DFT results

formula; symmetry; case; theory; remark; result; measured
tetragonal Cs2GeCl2At2; I4/mmm; -; r²SCAN; -; calculated direct gap E_g,dir 1.802 eV; -
monoclinic Co2NiCu; P21/m; -; r²SCAN; -; calculated VBM–CBM gap 0.00 eV; -
orthorhombic CrNi3As2; Ibam; -; GGA-PBEsol; -; frequency of the lowest Γ-point optical mode (negative values denote imaginary frequencies) -146.1 cm^-1; -
As2SO2; P1; P1 order with 67% unlike pairs; G0W0+BSE; -; "ground-state direct-exciton binding energy 0.779 eV; photon energy of the first optically allowed exciton resonance 4.362 eV; n at 589 nm including e–h interaction 2.144"; -
orthorhombic NbPd2; Immm; biaxially strained by +2.4% in the (001) plane, cell otherwise fixed; PET-OMat-S (machine-learned potential); -; "strain energy per atom 23.04 meV atom⁻¹; mean biaxial stress (tension positive) 9.035 GPa"; -
rhombohedral BaNiC2O6; R-3m; -; MACE-MPA-0 (machine-learned potential); "not the ground state; without LO-TO splitting"; highest phonon wavenumber at q = 0 (without LO–TO splitting) 1389 cm^-1; -
orthorhombic BaPdRhGe2; F222; under 0.5 GPa; r²SCAN; -; calculated VBM–CBM gap 0.00 eV; -
tetragonal UCu4Al8; I4/mmm; -; HSE; -; "DOS near E_F (about ±0.4 eV) 0.348 states/eV per atom; spin polarization near the Fermi level 26.10 %; highest spin moment of any atom 2.112 μ_B"; -
tetragonal FeCo2Ni; I4/mmm; -; RPA@PBEsol; doubtful: it includes the strain energy of another functional's geometry; E_f -0.01 eV atom⁻¹; -
hexagonal CeCu2Al3; P6/mmm; -; LDA; -; calculated VBM–CBM gap 0.00 eV; -
tetragonal ordered Hf0.5Ti0.5Ir2Zn; I-4m2; -0.8% (001) biaxial strain; GAM; -; DOS near E_F (about ±0.4 eV) 0.363 states/eV per atom; -
SnGeAs2; I-42d; -; r²SCAN; doubtful: it relaxed to a cell whose proportions differ from the given one's by over 8%; DOS near E_F (about ±0.2 eV) 0.271 states/eV per atom; -
monoclinic In2GaAs3; C2/m; -2% (001) biaxial strain; SevenNet-0 (machine-learned potential); doubtful: this method may have relaxed the cell to another structure than the given one; atomic volume 23.0 Å³/atom; -
monoclinic Ga4TiO8; C2/m; -; GGA-PBEsol; -; "photon energy at which the absorption coefficient reaches 10 μm⁻¹ 3.591 eV; reflectivity at 589 nm 15.12 %; RI at 589 nm 2.273; extinction coefficient at 589 nm 0.000; RI at 193 nm 2.138; extinction coefficient at 193 nm 0.741"; -
LiAu2; Fd-3m; -; LDA; -; DOS near E_F (about ±0.2 eV) 0.255 states/eV per atom; -
tetragonal NbCo2Al5; I4/mmm; -; PET-OMat-S (machine-learned potential); -; frequency of the lowest Γ-point optical mode (negative values denote imaginary frequencies) 149.8 cm^-1; -
A15 Nb3Au; -; -1.2% (001) biaxial strain; BEEF-vdW; -; "DOS near E_F (about ±0.2 eV) 1.479 states/eV per atom; strain energy per atom 6.435 meV atom⁻¹; mean biaxial stress (tension positive) -4.640 GPa"; -
wurtzite-derived beta-copper gallium oxide; -; uniaxial strain ε = -2.4% along [001]; PET-OMat-S (machine-learned potential); -; "strain energy per atom 2.949 meV atom⁻¹; uniaxial normal stress (compression negative) -3.117 GPa"; -
cubic Cs3SO4H; P-43m; uniaxial strain ε = +2% along [111]; GGA-PBEsol; -; atomic volume 23.3 Å³/atom; -
SrSmNi2O5; Pmma; -; PBE+U; -; atomic volume 12.7 Å³/atom; -
orthorhombic Ca2Ni6Cu3Ag; Imm2; uniaxial strain ε = -1.5% along [001]; MACE-MPA-0 (machine-learned potential); -; atomic volume 14.8 Å³/atom; -
monoclinic Sn4C5; C2/m; at the lattice parameters of Sn4N5; GGA-PBEsol; -; calculated VBM–CBM gap 0.00 eV; -
Cs3H2F; Immm; -; r²SCAN; -; E_f -1.13 eV atom⁻¹; -
Co4Ni3; I4/mmm; -; PET-OMat-S (machine-learned potential); without LO-TO splitting; highest phonon wavenumber at q = 0 (without LO–TO splitting) 268 cm^-1; -
L21 VCo2Ga; -; -; PET-OMat-S (machine-learned potential); -; atomic volume 12.0 Å³/atom; volume = 12.08 Å³/atom (diffraction)
tetragonal SrCo4P3; P4/mmm; -; r²SCAN; -; E_f -0.71 eV atom⁻¹; -
trigonal Ba2SnTe3; P-3m1; -; GGA-PBEsol; -; frequency of the lowest Γ-point optical mode (negative values denote imaginary frequencies) 39.69 cm^-1; -
Pb3GeO5; P-43m; -; AM05; -; electron band mass 0.22 m0; -
monoclinic Ta3NiO8; Cm; -; HSE; -; atomic volume 13.0 Å³/atom; -
Ru6CoSi7; P4/mmm; -; HSE; -; frequency of the lowest Γ-point optical mode (negative values denote imaginary frequencies) 45.06 cm^-1; -
monoclinic V3Te2Se4; Cm; uniaxial strain ε = +2% along [010]; rev-vdW-DF2; -; "DOS near E_F (about ±0.2 eV) 0.544 states/eV per atom; strain energy per atom 2.214 meV atom⁻¹; uniaxial normal stress (compression negative) 1.837 GPa"; -
rhombohedral cesium lead bromide; R-3c; -; DD-RSH-CAM; -; calculated VBM–CBM gap 3.40 eV; -